| compound | space group | method | remark | result | experiment |
|---|---|---|---|---|---|
| K2O2 | P63/mmc | GGA-PBE | - | calculated minimum vertical gap between the valence and conduction bands 2.08 eV | - |
| TbH2Br | R-3m | r2SCAN+rVV10 | 4f moments left out | magnetic moment 0.00 μB/atom | - |
| ST12 Ge | - | GGA-PBE | - | formation enthalpy 0.14 eV/atom | - |
| NaEuBO3 | C2/m | r²SCAN | - | largest site-resolved magnetic moment 6.78 Bohr magnetons; saturation magnetic polarisation Js 1.13 T; energy by which FM order is favored over the best competing order 1 meV per magnetic atom | - |
| FePO4 | P63 | r2SCAN+U | - | largest site-resolved magnetic moment 3.85 Bohr magnetons; saturation magnetic polarisation Js 0.00 T; energy by which FM order is favored over the best competing order -18 meV per magnetic atom | FePO4 (Pnma): ordered moment 4.15 μB (for Fe, at 2 K, by neutron diffraction, on a powder) |
| KBaLaI6 | P312 | HSE06 | - | calculated electronic band gap 4.51 eV | - |
| RbCuCl2 | C2/m | r2SCAN+rVV10 | - | formation enthalpy -1.41 eV/atom | - |
| K2NaLaP2 | Ibam | r²SCAN | - | magnetic moment 0.00 μB/atom | - |
| Fe(OH)3·H2O | Pc | r2SCAN+U+rVV10 | - | V/N 7.4 Å³/atom | - |
| CuCdBS3 | C2 | HSEsol | - | formation enthalpy -0.48 eV/atom | - |
| RbGd2CuSe4 | Cmcm | r²SCAN | - | magnetic moment 0.00 μB/atom | - |
| GdTi3Te6 | R-3 | r2SCAN+rVV10 | - | calculated electronic band gap 0.00 eV | - |
| RbBe3H7 | C2 | r²SCAN | - | calculated density 1.69 g/cm^3; energy relative to the most stable decomposition products 10 meV per atom; cohesive energy 2.75 eV/atom | - |
| Co2BiTe | P-6m2 | PBE with spin-orbit coupling in second variation | - | GGA-PBE orbital moment μL of the atom with the largest local moment 0.102 Bohr magnetons | - |
| Cs2ZnFeO4 | I-4 | r2SCAN+U | - | formation enthalpy -1.57 eV/atom | - |
| CsAlTeSe | Immm | r²SCAN | - | V/N 38.5 Å³/atom | - |